DFT results

DFT (LDA) predicts that a neutral I-on-Pb antisite in La2PbI2 [R-3m] (35-atom cell) has a calculated width of the largest electronic gap close to EF of 0.266 eV and a calculated highest occupied to lowest unoccupied eigenvalue gap of 0.000 eV. hybrid DFT (HSE06) predicts that Ag substituting for Pb in NaAuPbTe2 [P-1] (1 in 6) has a calculated width of the largest electronic gap close to EF of 1.648 eV and a calculated highest occupied to lowest unoccupied eigenvalue gap of 0.000 eV. Experiment gives Mo2S3Se (alloy, P63/mmc) an optical gap of 1.79 eV (1 layer, photoluminescence). TASK gives Mo2S3Se [Pmc2_1] a calculated width of the largest electronic gap close to EF of 1.080 eV and a calculated highest occupied to lowest unoccupied eigenvalue gap of 1.080 eV. B3LYP predicts that BaCdP2O7 (barium cadmium diphosphate) [P-1] has a calculated width of the largest electronic gap close to EF of 5.907 eV and a calculated highest occupied to lowest unoccupied eigenvalue gap of 5.907 eV. DD-PBE0 gives a neutral Ca vacancy (next to 1 As, 3 Br and 2 P) in Ca4PAsBr2 [P2/m] (32-atom cell) a calculated width of the largest electronic gap close to EF of 1.388 eV, a calculated highest occupied to lowest unoccupied eigenvalue gap of 1.034 eV, a net spin magnetization integrated over the cell of 2 μ_B and a maximum site-projected spin moment of 0.230 μ_B. r2SCAN+SOC gives a neutral Al-on-In antisite (next to 4 As) in In3AlAs3Sb [Pm] (32-atom cell) a calculated width of the largest electronic gap close to EF of 0.228 eV and a calculated highest occupied to lowest unoccupied eigenvalue gap of 0.228 eV. BEEF-vdW gives a Li substitutional on Sn in Sb4Se7Sn [P-3m1] (substituted fraction x = 1/4) a calculated width of the largest electronic gap close to EF of 0.284 eV and a calculated highest occupied to lowest unoccupied eigenvalue gap of 0.000 eV. HSEsol predicts that Cd2Al7GeAs8S2 [Cm] (far pair) (remark: doubtful: the moment doesn't fit the electron count, so bands are partly filled on this k-mesh) has a calculated width of the largest electronic gap close to EF of 0.981 eV, a calculated highest occupied to lowest unoccupied eigenvalue gap of 0.000 eV, a net spin magnetization integrated over the cell of 1 μ_B and a maximum site-projected spin moment of 0.117 μ_B. HISS predicts that a two-dimensional structure of PtTe2 (platinum ditelluride) has a calculated width of the largest electronic gap close to EF of 1.281 eV and a calculated highest occupied to lowest unoccupied eigenvalue gap of 1.281 eV. r2SCAN+D4 predicts that As substituting for S in LiLuS2 [R-3m] (1 in 14) has a calculated width of the largest electronic gap close to EF of 1.226 eV and a calculated highest occupied to lowest unoccupied eigenvalue gap of 0.230 eV. hybrid DFT (HSE06) gives a Ge substitutional on As (site 4 of 4) in Al7As4P3 [P1] (substituted fraction x = 1/8) a calculated width of the largest electronic gap close to EF of 1.359 eV and a calculated highest occupied to lowest unoccupied eigenvalue gap of 0.000 eV. Experimentally, undoped Bi2GeTe4 (R-3m) has an optical gap of 0.23 eV (298 K). hybrid DFT (HSE06) gives a Hg substitutional on Bi in Bi2GeTe4 [R-3m] (doped with 7.14% mercury) a calculated width of the largest electronic gap close to EF of 1.134 eV and a calculated highest occupied to lowest unoccupied eigenvalue gap of 0.000 eV.